Computed values

Compound	Space group	System	Method	Volume [Å³ per atom]	experimental value
manganese aluminum boride MAB phase	-	-	MACE-MPA-0 (machine-learned potential)	9	volume 9.35 Å³/atom (diffraction)
Cd4SeTe3	P-4m2, tetragonal	-	DFT (PBE)	34	-
Ga4AlAs4Sb	Imm2	-2.4% uniaxial strain along [001]	GFN1-xTB (tight binding)	24	-
Mg3Zn2O5	R-3m, rhombohedral	pressure: 2 GPa	DFT (PBE)	10	-
PrCr2GaC	Cmcm, orthorhombic	-	DFT (PBE)	16	-
rock-salt ScN	Fm-3m	-	DFT (PBEsol)	11	volume 11.46 Å³/atom (diffraction)
Cs2RbF3	I4/mmm	-1.2% biaxial strain in the (110) plane	MACE-MPA-0 (machine-learned potential)	26	-
RbLiTa2O6	Pmm2, orthorhombic	-	DFT (PBE)	13	-
NaLaZr2O6	I-42m, tetragonal	(001) biaxial strain, ε = -1%	DFT (PBE)	14	-
Hf6O	P-31c, trigonal	(0001) biaxial strain, ε = +2%	PET-OMat-S (machine-learned potential)	20	-
B2 rhodium aluminide	Pm-3m, cubic	-	DFT (PBEsol)	13	-
CoAuSe4	P21/c, monoclinic	(001) biaxial strain, ε = +2%	DFT (PBE)	20	-
bismuth tantalate (BiTaO4)	I41/amd, tetragonal	-	DFT (PBEsol)	16	BiTaO4 (Pnna): volume 13.72 Å³/atom (diffraction)
Na3P	Fm-3m	-	DFT (PBEsol)	21	Na3P (P63/mmc): volume 23.32 Å³/atom (165 K, diffraction)
L21 Co2MnGa	-	-	DFT (PBE)	12	-
WMoSe2Te2	P-6m2, hexagonal	(0001) biaxial strain, ε = -0.75%	PET-OMat-S+D3(BJ) (machine-learned potential)	22	-